{"compound": "CuCNSe", "space_group": "R3m", "method": "r2SCAN", "remark": "without LO-TO splitting", "top zone-centre optical mode [cm-1]": 2221}
{"compound": "rhombohedral Al₂B₂GaSb₅", "space_group": "R3m, #160", "method": "PBEsol", "lowest zone-center optical phonon frequency (negative if imaginary) [cm-1]": 35.92, "orientation-averaged phonon thermal conductivity at room temperature [W/(m·K)]": 15.23, "in-plane (⊥ c) lattice thermal conductivity at room temperature [W/(m·K)]": 18.20, "lattice thermal conductivity (κxx + κyy + κzz)/3 at room temperature with one isotope per element [W/(m·K)]": 15.74}
{"compound": "TiPt3", "space_group": "I4/mmm", "system": "on the lattice of TiAl3", "method": "rev-vdW-DF2", "calculated VBM–CBM gap [eV]": 0.0}
{"compound": "fcc iridium", "lab value": "volume 14.15 Å³/atom (diffraction)", "method": "PBEsol", "mean atomic volume [Å3/atom]": 14}
{"compound": "tetragonal CdPt₂Zn", "space_group": "P4/mmm, #123", "method": "PBEsol", "resistivity ρ at 300 K [μΩ-cm]": 3}
{"compound": "cubic AlCuIrNi", "space_group": "F-43m, #216", "system": "using the IrPtCuAl cell parameters", "method": "WC", "net magnetization [Bohr magnetons per atom]": 0.0}
{"compound": "hexagonal Au₂B", "space_group": "P6₃/mmc, #194", "method": "HSE06", "formation energy [eV per atom]": 0.6}
{"compound": "tetragonal AuTi₂", "space_group": "I4/mmm, #139", "method": "AM05", "elastic Debye temperature θD [K]": 309.6}
{"compound": "tetragonal Al₃Fe₄In₃Mn₂", "space_group": "I4/mmm, #139", "method": "HISS", "calculated VBM–CBM gap [eV]": 0.0}
{"compound": "trigonal AuPd₂Sn₂", "space_group": "P3m1, #156", "system": "external pressure of 3 GPa", "method": "r2SCAN", "mean atomic volume [Å3/atom]": 19}
{"compound": "monoclinic CoIrSi₂", "space_group": "P2₁, #4", "method": "PBEsol", "formation energy [eV per atom]": -0.7}
{"compound": "tetragonal Al₂Cu₃IrTa₂", "space_group": "P4mm, #99", "system": "using the Ta₂Ru₃IrAl₂ cell parameters", "method": "r2SCAN", "mean nearest-neighbour (NN) spacing [angstrom]": 2.615, "mean Cu-site bond distance (CN = 14) [angstrom]": 2.835}
{"compound": "tetragonal CaNi₂P₂", "space_group": "I4/mmm, #139", "method": "HSE06", "calculated VBM–CBM gap [eV]": 0.0}
{"compound": "LiNbRhGa", "space_group": "F-43m", "method": "PBEsol", "remark": "doubtful", "static k value": 38}
{"compound": "tetragonal Ag₃GaMg₄", "space_group": "P4/mmm, #123", "method": "MS-B86bl", "remark": "doubtful: it includes the strain energy of another functional's geometry", "formation energy [eV per atom]": -0.3}
{"compound": "tetragonal Sr₄Zn", "space_group": "I4/m, #87", "method": "r2SCAN", "lowest zone-center optical phonon frequency (negative if imaginary) [cm-1]": 48.49}